DFT results

PBEsol predicts that CaLiYIn (F-43m) (on the lattice of CaLiScIn) (remark: without LO-TO splitting) has an ω_max(Γ) of 296 1/cm.
MACE-MPA-0 (machine-learned potential) predicts that Sr2AlIn3 (Cm) (remark: without LO-TO splitting) has an ω_max(Γ) of 215 1/cm.
PET-OMAD-S (machine-learned potential) predicts that the La-Au-Ga compound LaAuGa6 (P4/mmm, #123) (remark: without LO-TO splitting) has an ω_max(Γ) of 248 1/cm.
PET-OMAD-S (machine-learned potential) predicts that La3PAs2 (Immm, #71) (remark: without LO-TO splitting) has an ω_max(Γ) of 207 1/cm.
PET-OMAD-S (machine-learned potential) gives CuInPbTe3Se (P1) (on the lattice of CuInSnTe3Se) (remark: without LO-TO splitting) an ω_max(Γ) of 204 1/cm.
r²SCAN predicts that CdAgCuGeS2Te2 (C2, #5) (remark: without LO-TO splitting) has an ω_max(Γ) of 317 1/cm.
PBEsol gives rubidium bismuth telluride (RbBiTe2) (R-3m, #166) (remark: without LO-TO splitting) an ω_max(Γ) of 129 1/cm.
HISS gives LiC2O2 (C2/m, #12) (+1% (010) biaxial strain) (remark: without LO-TO splitting) an ω_max(Γ) of 1955 1/cm.
PBEsol predicts that RbSrCO3F (P-6m2) (remark: without LO-TO splitting) has an ω_max(Γ) of 1438 1/cm.
N12 predicts that Al3In3P2Sb4 (P3m1, #156) (remark: without LO-TO splitting) has an ω_max(Γ) of 431 1/cm.
PBEsol gives Y2InSi (Amm2) (remark: without LO-TO splitting) an ω_max(Γ) of 277 1/cm.
CHGNet 0.3.0 (machine-learned potential) predicts that ordered In0.8Al0.2P0.2As0.8 (Imm2, #44) (remark: without LO-TO splitting) has an ω_max(Γ) of 266 1/cm.
rev-vdW-DF2 gives barium tin telluride (Ba2SnTe3) (P-3m1, #164) (remark: without LO-TO splitting) an ω_max(Γ) of 127 1/cm.
r²SCAN gives the Ta-Pt-Al compound TaPt6Al (P4/mmm, #123) (remark: without LO-TO splitting) an ω_max(Γ) of 234 1/cm.
PBEsol gives silver cadmium selenide (Ag2CdSe4) (I41/a, #88) (remark: without LO-TO splitting) an ω_max(Γ) of 243 1/cm.
MACE-MPA-0 (machine-learned potential) gives FeCo2AlC (P4/mmm) (remark: without LO-TO splitting) an ω_max(Γ) of 586 1/cm.
LDA gives titanium germanide (TiGe2) (P6222, #180) (remark: without LO-TO splitting) an ω_max(Γ) of 281 1/cm.
HSE06 gives TlLi2SbO4 (I-42m, #121) (remark: without LO-TO splitting) an ω_max(Γ) of 731 1/cm.
PBEsol gives β-cristobalite SiO2 (I-42d, #122) (+1% uniaxial deformation along [100]) (remark: without LO-TO splitting) an ω_max(Γ) of 1116 1/cm. Measurements on unstrained SiO2 (P42/mnm) find a highest zone-centre phonon of 966.2 cm⁻¹ (Raman).
r²SCAN gives BaSrSn2N4 (I-4) (+1% uniaxial strain along [110]) (remark: without LO-TO splitting) an ω_max(Γ) of 674 1/cm.
PBEsol predicts that Sc3As2S (P-3m1) (remark: without LO-TO splitting) has an ω_max(Γ) of 305 1/cm.
HSE06 predicts that ordered Ga0.6Al0.4As0.2Sb0.8 (Imm2, #44) (uniaxial strain ∥ [010]: +1.5%, transverse dimensions constant) (remark: without LO-TO splitting) has an ω_max(Γ) of 344 1/cm.
r²SCAN gives the V-Pt compound V2Pt3 (I4/mmm, #139) (remark: without LO-TO splitting) an ω_max(Γ) of 315 1/cm.
PBEsol gives barium indium oxide (Ba2In2O5) (C2/m, #12) (remark: without LO-TO splitting) an ω_max(Γ) of 567 1/cm.